Calculated properties

When orthorhombic gallium sesquisulfide (Ga₂S₃) in Imm2 (+0.5% biaxial strain parallel to (001)) is calculated with GW (G₀W₀@r2SCAN), the calculated E_g is 3.06 eV. In the lab, unstrained Ga2S3 (monoclinic, Cc) shows a band gap of 3.05 eV (single crystal, 300 K, thermoreflectance).
When hexagonal vanadium monoselenide (VSe) in P6₃/mmc is calculated with r2SCAN+SOC (remark: not the ground state), the calculated E_g is 0.00 eV.
We ran GW (G₀W₀@r2SCAN) on HfTiSn2C4 in P3m1 (-1% biaxial strain in the (11-20) plane) and found that its calculated E_g is 1.76 eV.
When 4H-SnS2 in P63mc is calculated with B3LYP, the calculated E_g is 2.49 eV. In experiments on it, the band gap is 2.22 eV (4-layer polytype, optical absorption).
We ran HSE06 on CaF2-type nickel disilicide (-1% biaxial strain parallel to (001)) and found that its calculated E_g is 0.00 eV.
We ran HSEsol on GaAl3N4 in P3m1 (at 5 GPa) and found that its calculated E_g is 4.86 eV. Measurements on Al0.75Ga0.25N (alloy, wurtzite, P63mc) find a band gap of 5.25 eV (film, 300 K, deep-UV photoluminescence).
When tetragonal BaMnRhP₂ in I4̄m2 is calculated with WC, the calculated E_g is 0.00 eV.
We ran HSE06 on rhombohedral SrPbSn₂O₆ in R3 (+0.8% [0001] uniaxial strain) and found that its calculated E_g is 3.69 eV.
We ran HSE06 on Cu2SiS3 in Imm2 and found that its calculated E_g is 1.21 eV. Measurements on Cu2SiS3 (phase not stated) find a band gap of 2.56 eV.
When tetragonal Mn₂FeAl in P4/mmm (fixed Mn₂FeGa cell) is calculated with HSE06 (remark: doubtful: it relaxed to a cell whose proportions differ from the given one's by over 8%), the calculated E_g is 0.00 eV.
We ran DD-r2SCANH on Cd3In3P3Se2S in Cm and found that its calculated E_g is 1.68 eV.
When orthorhombic silver antimony telluride (AgSbTe₂) in Pnma is calculated with HSE06, the calculated E_g is 1.18 eV. Experimentally, AgSbTe2 (rocksalt, Fm-3m) has a band gap of 0.01 eV.
We ran PBEsol on L12 Fe₃Pt (-2.4% biaxial strain parallel to (110)) and found that its calculated E_g is 0.00 eV.
When rhombohedral Cd₄ZnS₄Se in R3m is calculated with HSE06, the calculated E_g is 2.13 eV.
We ran HSE06 on CsRb5Au2Br4 in C2/m (-0.5% biaxial strain in the (001) plane) and found that its calculated E_g is 3.76 eV.
We ran HSE06 on TaTiVCu in Ama2 and found that its calculated E_g is 0.00 eV.
When BaCa2Ag in P4/mmm is calculated with HSE06, the calculated E_g is 0.00 eV.
When RbCdAlBr6 in P312 is calculated with r2SCAN-L, the calculated E_g is 3.66 eV.
When CuGeAsTe in R3m is calculated with HSE12s, the calculated E_g is 0.00 eV.
When monoclinic Li₃Mg₂BiO₆ in C2/m is calculated with r2SCAN-L, the calculated E_g is 2.34 eV.
When spinel nickel germanate (-2% biaxial strain parallel to (001)) is calculated with mTASK, the calculated E_g is 2.77 eV.
We ran r2SCAN+rVV10 on trigonal ZrSn₃S₇Se in P3m1 and found that its calculated E_g is 1.01 eV.
We ran HSE06 on rhombohedral BaCdS₂O₈ in R3̄ (fixed BaMgS₂O₈ cell) and found that its calculated E_g is 6.85 eV.
We ran r2SCAN+D4 on CS14 in R-3m and found that its calculated E_g is 2.64 eV.
We ran HSE06 on rhombohedral Hg₃Zn₂Se₅ in R3m and found that its calculated E_g is 0.41 eV.
When Mo6PtCu in Pm-3 is calculated with HSE03, the calculated E_g is 0.00 eV.
When rhombohedral InB₂AlSb₄ in R3m is calculated with AM05, the calculated E_g is 0.00 eV.
When monoclinic Y₂AgF₈ in C2/m is calculated with HSE12, the calculated E_g is 0.00 eV.
We ran PBEsol on trigonal Ga₂AlN₃ in P3m1 (+3% uniaxial deformation along [0001], cell otherwise fixed) and found that its calculated E_g is 2.00 eV. Measurements on Ga2AlN3 (alloy, P63mc) find a band gap of 4.09 eV (film, photoluminescence peak).
When hexagonal tungsten carbide (+2.25% shear, axes [0001] and [112̄0]) is calculated with HSE06, the calculated E_g is 0.00 eV. Experiment gives unstrained WC (P-6m2) a band gap of 0 eV (a metal, no gap).
When monoclinic Sn₂Cd₂SeTe₃ in Pm is calculated with HSE06, the calculated E_g is 0.98 eV.
We ran r2SCANh on monoclinic BaAgBiSe₃ in P2₁/m and found that its calculated E_g is 1.64 eV.